Experiment gives Co (cubic close-packed (fcc), nanocrystalline, Fm-3m) an ordered moment of 1.8 μB (film, 21.6 nm, for Co, 300 K, SQUID magnetometry). Co (space group Fm-3m) was studied in DFT (PBE), where its electronic DOS in a window of about ±0.2 eV centered on the Fermi energy equals 1.183 states/eV per atom, its average electron speed at the Fermi level equals 3.717 10⁵ m/s, its spin polarization ratio near the Fermi energy equals -73.57 % and its largest local magnetic moment (spin contribution) equals 1.730 μB. Within optB88-vdW, rhombohedral VNb2TaC4 (space group R3m, #160) (+1.5% [0001] uniaxial strain) is found to have an electronic DOS in a window of about ±0.2 eV centered on the Fermi energy of 0.411 states/eV per atom. As measured, Fe (Fm-3m) has an ordered moment of 0.7 μB (fcc, for Fe, metastable fcc phase). fcc Fe (space group Fm-3m) was studied in r2SCAN meta-GGA (remark: not the ground state), where its electronic DOS in a window of about ±0.2 eV centered on the Fermi energy equals 0.812 states/eV per atom, its average electron speed at the Fermi level equals 4.366 10⁵ m/s, its spin polarization ratio near the Fermi energy equals -68.27 % and its largest local magnetic moment (spin contribution) equals 2.876 μB. When Fe2O3 (R-3c) is measured, the ordered moment is 5 μB (α, corundum, for Fe, approximate, neutron diffraction). Within DFT (PBEsol), Fe2O3 (space group R-3c) is found to have an electronic DOS in a window of about ±0.2 eV centered on the Fermi energy of 0.800 states/eV per atom, a spin polarization ratio near the Fermi energy of -97.97 % and a largest local magnetic moment (spin contribution) of 0.932 μB. monoclinic Ag2Cu3InSn2 (space group Pm, #6) ([001]–[010] shear strain: +4.5%) was studied in WC, where its electronic DOS in a window of about ±0.2 eV centered on the Fermi energy equals 0.330 states/eV per atom. Within r2SCAN meta-GGA, Hf2TiIrSi4 (space group Pm) (-0.75% uniaxial strain along [010]) is found to have an electronic DOS in a window of about ±0.2 eV centered on the Fermi energy of 0.402 states/eV per atom, an E_strained − E_unstrained of 0.443 meV atom⁻¹ and a σ (uniaxial, tension positive) of -1.274 GPa. Within DFT (PBE), orthorhombic SrFePt (space group Imma, #74) (+2.4% strain along [100], no Poisson relaxation) is found to have an electronic DOS in a window of about ±0.2 eV centered on the Fermi energy of 0.736 states/eV per atom, a spin polarization ratio near the Fermi energy of -60.89 % and a largest local magnetic moment (spin contribution) of 2.858 μB. tetragonal La4InSnSi4 (space group P4/m, #83) was studied in r2SCAN meta-GGA, where its electronic DOS in a window of about ±0.2 eV centered on the Fermi energy equals 0.433 states/eV per atom. rhombohedral Mn3Co4 (space group R-3m, #166) was studied in DFT-LDA, where its electronic DOS in a window of about ±0.2 eV centered on the Fermi energy equals 1.557 states/eV per atom. Within r2SCAN meta-GGA, hexagonal LiPt3B (space group P6/mmm, #191) is found to have an electronic DOS in a window of about ±0.2 eV centered on the Fermi energy of 0.290 states/eV per atom. Within r2SCAN meta-GGA, WMoN2 (space group Imm2) is found to have an electronic DOS in a window of about ±0.2 eV centered on the Fermi energy of 0.507 states/eV per atom and an average electron speed at the Fermi level of 6.025 10⁵ m/s. When KMnP (P4/nmm) is measured, the ordered moment is 3.96 μB (powder, for Mn, 12 K, neutron diffraction). Within LAK, KMnP (space group P4/nmm) (remark: not the ground state) is found to have an electronic DOS in a window of about ±0.2 eV centered on the Fermi energy of 0.580 states/eV per atom, a spin polarization ratio near the Fermi energy of 11.52 % and a largest local magnetic moment (spin contribution) of 3.011 μB. Within r2SCAN meta-GGA, hexagonal Au2CuSn (space group P-6m2, #187) is found to have an electronic DOS in a window of about ±0.2 eV centered on the Fermi energy of 0.330 states/eV per atom and an average electron speed at the Fermi level of 9.820 10⁵ m/s. hexagonal InB3N4 (space group P-6m2, #187) was studied in r2SCAN+rVV10 (remark: doubtful), where its electronic DOS in a window of about ±0.2 eV centered on the Fermi energy equals 0.108 states/eV per atom. rhombohedral Zr3Mo3GaSn (space group R3, #146) (at 3 GPa) was studied in DFT (PBEsol), where its electronic DOS in a window of about ±0.2 eV centered on the Fermi energy equals 1.100 states/eV per atom. D03 Cu3Sn (at 3 GPa) was studied in DFT-LDA (remark: doubtful), where its electronic DOS in a window of about ±0.2 eV centered on the Fermi energy equals 0.208 states/eV per atom.